First-principles data

InGa3N4 (Cm)
functional: r2SCANh
computed minimum direct band gap: 2.11 eV
computed Eg (with SOC): 2.11 eV
mass density: 6.43 g/cc
E_hull (compound itself excluded from the hull): 56 meV/atom
experiment: In0.25Ga0.75N (alloy, wurtzite, P63mc): band gap 2.71 eV (film, spectroscopic ellipsometry); InGa3N4 (alloy, P63mc): band gap 2.55 eV (film, 105 nm, 295 K, optical transmission)